{"compound": "Yb2Ni12P7", "space_group": "P-6", "method": "HSEsol", "Debye temperature θD [K]": 418}
{"compound": "AgCl6Cs2In double perovskite", "measured": "volume 28.68 Å³/atom (213 K, diffraction)", "method": "vdW-DF3-opt2", "volume [Å³/atom]": 28.4}
{"compound": "NaSmP2S6", "space_group": "P21/c", "system": "on the r2SCAN structure", "method": "HSE06", "remark": "4f levels left out", "theoretical electronic band gap [eV]": 3.79}
{"compound": "LaPt", "space_group": "No. 63", "measured": "a = 3.974, b = 11.037, c = 4.558 Å (on the paper's own axes)", "method": "B3LYP", "a-axis length [Å]": 4.047, "b-axis lattice constant [Å]": 11.329, "length of lattice vector c [Å]": 4.664}
{"compound": "diopside (CaMgO6Si2)", "measured": "static permittivity 8.3 (monoclinic C2/c, ceramic, at 8-12 GHz, corrected for porosity)", "method": "B3LYP", "total (electronic + ionic) dielectric constant": 8.2}
{"compound": "O21Se6Sr4V2", "space_group": "No. 43", "method": "r²SCAN", "ΔHf [eV/atom]": -1.93}
{"compound": "YCrO4", "space_group": "I41/amd", "method": "r2SCANh", "spin magnetic moment of Cr [μ_B]": 0.77}
{"compound": "CCr2Ge MAX phase", "method": "rev-vdW-DF2", "volume [Å³/atom]": 11.1}